Calculated properties

[DFT-HSE06] TiZr2Si2 [P4/mbm], on the lattice of TiTa2Si2: DOS within ~0.2 eV of E_F = 0.662 states/eV per atom
[PET-OMat-S (machine-learned potential)] δ-gallia, under an applied pressure of 3 GPa: average volume per atom = 10 Å^3/atom [observed: Ga2O3 (C2/m) at ambient pressure: volume = 10.44 Å³/atom (273 K, diffraction)]
[PET-OMat-S (machine-learned potential)] Ge3Si2C [P3m1], +2.4% biaxial strain in the (11-20) plane: average volume per atom = 19 Å^3/atom
[HSE12] TaMo8 [I4/mmm], +2.25% [001]/[100] shear strain: DOS within ~0.2 eV of E_F = 0.355 states/eV per atom, E_strain = 2.421 meV/atom, shear component of the stress tensor = 2.441 GPa
[HSE06+BSE] SiO2 [P21/c]: binding energy E_b of the lowest-energy direct exciton = 1.257 eV, refractive index at 589 nm including excitonic effects = 1.550 [observed: SiO2 (α-quartz, P3121): exciton binding energy = 0.6 eV (single crystal, approximate, absorption edge minus first exciton peak), refractive index = 1.5442 (at 589.2 nm)]
[AM05] CsRbK2Cl4 [P2/m] (remark: doubtful: it includes the strain energy of another functional's geometry): E_f = -1.9 eV atom⁻¹
[DFT-HSE06] Ge2Sn4SiC [Amm2], -1.6% uniaxial strain along [100]: theoretical electronic band gap = 0.0 eV
[SevenNet-l3i5 (machine-learned potential)] Zr3BN [R-3]: E_f = -0.9 eV atom⁻¹
[PET-OMat-S (machine-learned potential)] Ba2Fe2OS2F2 [I4/mmm]: lowest zone-center optical phonon frequency (negative if imaginary) = 70.49 cm⁻¹
[rev-vdW-DF2] TaCu [Pnma], constrained to the TaIr lattice: DOS within ~0.2 eV of E_F = 0.975 states/eV per atom
[HSE12s] V3Zn [Cmmm]: transverse wave speed c_T in a polycrystalline solid = 2.882 km s⁻¹, Debye temperature derived from elastic moduli = 407.8 K
[HSE12s] La4Ag2O [I4/mmm], constrained to the La4Cu2O lattice: DOS within ~0.2 eV of E_F = 0.569 states/eV per atom
[PET-OMAD-S (machine-learned potential)] Hf2Nb2C3N [Pmmm]: bulk modulus K = 255 GPa
[DFT-r2SCAN] Hf2ZrCN2 [Fmmm]: DOS within ~0.4 eV of E_F = 0.222 states/eV per atom
[DFT-r2SCAN] InAl2N3 [Imm2], +2.4% (001) biaxial strain: average volume per atom = 12 Å^3/atom
[MACE-MPA-0 (machine-learned potential)] TiZr3Mo2C3 [P3m1]: average volume per atom = 14 Å^3/atom
[DFT-PBEsol] Pd3Cu2 [R-3m], at 8 GPa: average volume per atom = 13 Å^3/atom
[DFT-r2SCAN] ZrTa7 [P4/mmm]: DOS within ~0.2 eV of E_F = 1.420 states/eV per atom
[BEEF-vdW] Mg3PCl3 [Pm]: theoretical electronic band gap = 2.0 eV
[SG4] CoPtNiSi3 [R3m]: average volume per atom = 13 Å^3/atom
[M06-SX] chalcopyrite zinc tin nitride: theoretical smallest valence-to-conduction band gap at the same k-point = 1.605 eV
[DFT-PBEsol] aluminium monoxycarbide [P-4m2]: average volume per atom = 11 Å^3/atom
[DFT-HSE06] CaIr2SiGe [I4mm]: bulk modulus K = 143 GPa
[DFT-r2SCAN] silver aluminum disulfide [P63/mmc]: static dielectric constant = 9
[rVV10] elemental nitrogen [C2221], under an applied pressure of 2 GPa (remark: doubtful: two programs disagree under rVV10): average volume per atom = 16 Å^3/atom
[DFT (LDA)] Mg4TeO7 [R3]: theoretical electronic band gap = 2.2 eV
[Stillinger-Weber (force field)] Cd2Zn3S2Te3 [R3m]: lowest zone-center optical phonon frequency (negative if imaginary) = 36.52 cm⁻¹
[DFT-HSE06] SnSiAs2 [I-42d]: theoretical electronic band gap = 0.0 eV
[DFT-PBEsol] Ba3CaBiTe2Br [Immm]: transverse wave speed c_T in a polycrystalline solid = 1.774 km s⁻¹, Debye temperature derived from elastic moduli = 173.1 K
[r²SCAN0+SOC] zinc molybdenum oxide [P2/c]: theoretical smallest valence-to-conduction band gap at the same k-point = 4.568 eV [observed: band gap = 3.22 eV (wolframite)]
[DFT-r2SCAN] Ca3EuSn8 [P-3m1]: E_f = -0.5 eV atom⁻¹
[DFT-PBEsol] Ga5In3N8 [P3m1] (remark: without LO-TO splitting): highest-frequency Γ mode without LO–TO splitting = 706 cm⁻¹